{"formula": "InGa3PSb2As", "sg": "Pmm2, #25", "xc": "PET-MAD-S 1.6 (machine-learned potential)", "volume per atom [A^3/atom]": 26}
{"formula": "PdSeO3", "sg": "P21/m, #11", "case": "-1.6% biaxial strain in the (001) plane", "expt.": "unstrained PdSeO3 (P21/m): volume = 15.14 Å³/atom (193 K, diffraction)", "xc": "rVV10", "volume per atom [A^3/atom]": 15}
{"formula": "Pb5SnS5Se", "sg": "P3m1, #156", "case": "+3.6% biaxial strain in the (0001) plane", "xc": "PET-MAD-S 1.6 (machine-learned potential)", "volume per atom [A^3/atom]": 28}
{"formula": "IrAg2CuAl4", "sg": "P3m1, #156", "xc": "LDA", "volume per atom [A^3/atom]": 15}
{"formula": "In4HgSeTe2", "sg": "P2/m, #10", "case": "at 2 GPa", "xc": "HSE", "volume per atom [A^3/atom]": 27}
{"formula": "InAlP2", "sg": "P-4m2, #115", "case": "at 0.5 GPa", "xc": "GFN1-xTB (tight binding)", "volume per atom [A^3/atom]": 24}
{"formula": "Ni2CuSn", "sg": "I-4m2, #119", "expt.": "Ni2CuSn (Fm-3m): volume = 13.05 Å³/atom (diffraction)", "xc": "BEEF-vdW", "volume per atom [A^3/atom]": 14}
{"formula": "Al4BiAsSb2", "sg": "R3m, #160", "xc": "GGA-PBEsol", "volume per atom [A^3/atom]": 28}
{"formula": "MnPdO4", "sg": "P-1, #2", "xc": "rVV10", "volume per atom [A^3/atom]": 11}
{"formula": "stannite Cu2HgGeS4", "expt.": "volume = 19.84 Å³/atom (diffraction)", "xc": "r²SCAN", "volume per atom [A^3/atom]": 20}
{"formula": "VReS3Se", "sg": "P3m1, #156", "xc": "rVV10", "volume per atom [A^3/atom]": 18}
{"formula": "YZn3P3", "sg": "P63/mmc, #194", "xc": "HSE", "volume per atom [A^3/atom]": 20}
{"formula": "Ba2LaRuO6", "sg": "P-1, #2", "case": "at 16 GPa", "expt.": "Ba2LaRuO6 (P-1) at ambient pressure: volume = 15.59 Å³/atom (diffraction)", "xc": "r2SCAN+D3(BJ)-ATM", "remark": "not the ground state", "volume per atom [A^3/atom]": 14}
{"formula": "LaFe2Ge2", "sg": "I4/mmm, #139", "xc": "HSE", "volume per atom [A^3/atom]": 17}
{"formula": "Ga2SeS", "sg": "R3m, #160", "xc": "rev-vdW-DF2", "volume per atom [A^3/atom]": 23}
{"formula": "NiBi2", "sg": "C2/m, #12", "case": "at 1 GPa", "xc": "PET-OMAD-S (machine-learned potential)", "volume per atom [A^3/atom]": 23}